| Formula | Space group | Case | Theory | Remark | Result | expt. |
|---|---|---|---|---|---|---|
| orthorhombic Co9Cu | Amm2, No. 38 | - | DFT (PBEsol) | doubtful: it includes the strain energy of another functional's geometry | E_f 0.05 eV atom⁻¹ | - |
| orthorhombic Cs2AgTaS4 | Fddd, No. 70 | ε = +3% along [100], all other strain components zero | AM05 | - | electron band mass 2.43 m_0 | - |
| R-manganese dioxide | - | - | DFT (PBE) | - | calculated E_g 0.80 eV | MnO2 (β): band gap = 0.26 eV (thermal gap from intrinsic conduction, intrinsic conductivity vs temperature) |
| trigonal Re2S3Se | P3m1, No. 156 | - | LAK | doubtful: it includes the strain energy of another functional's geometry | E_f -0.19 eV atom⁻¹ | - |
| rhombohedral Ga2ScAlO6 | R-3, No. 148 | - | MACE-MPA-0 (machine-learned potential) | - | C44 68.59 GPa; ν_VRH 0.264; longitudinal sound velocity v_l (polycrystalline) 7.646 km/s; isotropic aggregate V_S 4.330 km/s; Debye temperature from elastic constants 654.0 K | - |
| HfZrS4 | - | 2D form, biaxial in-plane strain ε = +1.5% | DFT (PBEsol) | - | ionization potential (IP) 6.43 eV | - |
| cubic Ru2TaSn | Fm-3m, No. 225 | - | MACE-MPA-0 (machine-learned potential) | - | E_f -0.29 eV atom⁻¹ | - |
| monoclinic Cd2As3I | C2/c, No. 15 | +1.5% isotropic strain within the (001) plane | PET-OMat-S (machine-learned potential) | - | average volume per atom 28.8 A^3/atom | unstrained Cd2As3I (C2/c): volume = 26.35 Å³/atom (diffraction) |
| SnGeO4 | C2/m | on the lattice of SnSiO4 | DFT (PBEsol) | - | electron band mass 0.45 m_0 | - |
| trigonal Hg2SSe | P3m1, No. 156 | uniaxial [0001] strain of +1.5% | DFT-LDA | - | strain energy per atom 1.188 meV per atom; σ_uniaxial (tensile > 0) 1.013 GPa | - |
| rhombohedral ZnNi3O4 | R-3m, No. 166 | +2% isotropic strain within the (0001) plane | rigid-ion Morse (force field) | - | strain energy per atom 8.470 meV per atom; mean biaxial stress (tension positive) 7.167 GPa | - |
| orthorhombic TiWO5 | Amm2, No. 38 | -1.2% isotropic strain within the (001) plane | vdW-DF-C09 | - | strain energy per atom 6.561 meV per atom; mean biaxial stress (tension positive) -6.819 GPa | - |
| rhombohedral InAlO3 | R3m, No. 160 | -3% isotropic strain within the (11-20) plane | DFT (PBEsol) | - | calculated lowest direct band-gap energy E_dir 2.559 eV | - |
| Li3In | Fm-3m | on the lattice of Li3Hg | PET-OMat-S (machine-learned potential) | without LO-TO splitting | highest optical phonon frequency at Γ 369 cm^-1 | - |
| Fe2Pt3 | R-3m | spins ferromagnetic | DFT-LDA | doubtful | mean density of states in a window of roughly ±0.4 eV centred on E_F 1.470 states/eV per atom; spin polarization P close to the Fermi level -7.41 % | - |
| tetragonal BaTiO3 | P4mm | +1% biaxial strain in the (100) plane | DFT (PBEsol) | - | lowest optical phonon frequency at Γ (imaginary shown as negative) -166.1 cm^-1; orientationally averaged electronic relative permittivity ε_r,∞ 6.100; directionally averaged long-wavelength refractive index 2.470 | unstrained BaTiO3 (P4mm): electronic permittivity = 5.8 (from n squared), refractive index = 2.4 (average index) |
| hexagonal K2Be2AsBi | P-6m2, No. 187 | - | DFT (PBE) | - | E_f -0.17 eV atom⁻¹ | - |
| hexagonal Au2In | P6_3/mmc, No. 194 | - | DFT (PBE) | doubtful: it includes the strain energy of another functional's geometry | E_f -0.09 eV atom⁻¹ | - |
| tetragonal CsPb2Cl5 | - | 1 GPa | DFT (PBEsol) | - | average volume per atom 28.0 A^3/atom | CsPb2Cl5 (I4/mcm) at ambient pressure: volume = 30.19 Å³/atom (223 K, diffraction) |
| NiHgF3 | Pm-3m | spins alternating (001) planes | DFT (PBEsol) | - | average volume per atom 12.7 A^3/atom | - |
| trigonal Ta2Mo4CN5 | P3m1, No. 156 | - | DFT (r2SCAN) | - | E_f -0.61 eV atom⁻¹ | - |
| rhombohedral BiRuO3 | R3m, No. 160 | - | DFT (PBE) | - | E_f -0.84 eV atom⁻¹ | - |
| orthorhombic MnVO4 | Pmn2_1, No. 31 | - | DFT (PBE) | - | lattice parameter a 2.865 angstrom; cell parameter along the b axis 9.341 angstrom; cell length c 4.769 angstrom; ρ_calc 4.421 g/cm³; mean nearest-neighbour distance 1.895 angstrom; minimum first-shell distance around V 1.881 angstrom | - |
| monoclinic FeNiCl4 | C2/m, No. 12 | uniaxial [010] strain of -1.6% | rev-vdW-DF2 | - | lattice parameter a 11.66 angstrom; cell parameter along the b axis 3.414 angstrom; cell length c 6.088 angstrom; ρ_calc 3.565 g/cm³; mean nearest-neighbour distance 2.405 angstrom; minimum first-shell distance around Cl 2.390 angstrom | - |
| rhombohedral PdHfO3 | R-3, No. 148 | uniaxial [0001] strain of +2% | DFT (r2SCAN) | - | average volume per atom 12.6 A^3/atom | - |
| cubic TiMoCoAl | F-43m, No. 216 | - | DFT (PBE) | - | average volume per atom 14.5 A^3/atom | - |
| B33 CuZr | - | - | PET-MAD-S 1.6 (machine-learned potential) | - | E_f -0.14 eV atom⁻¹ | - |
| MgAl2O4 spinel | Fd-3m | -1.5% biaxial strain in the (001) plane | PBEsol+D3 | - | strain energy per atom 3.034 meV per atom; mean biaxial stress (tension positive) -3.498 GPa | - |
| rhombohedral Pb2Cd2SnTe5 | R3m, No. 160 | -0.75% isotropic strain within the (0001) plane | PET-OMat-S (machine-learned potential) | - | average volume per atom 32.0 A^3/atom | - |
| rhombohedral Li4RuCo3O8 | R-3m, No. 166 | - | DFT (PBE) | - | magnetization M 0.06 μB/atom | - |
| CdZn4Te5 | I-4m2 | +1.5% biaxial strain in the (001) plane | B3LYP | - | calculated E_g 1.79 eV | - |
| Mg3P2 | Pn-3m | - | GW (G₀W₀@PBE) | - | calculated E_g 1.71 eV | Mg3P2 (Ia-3): band gap = 1.6 eV (approximate value) |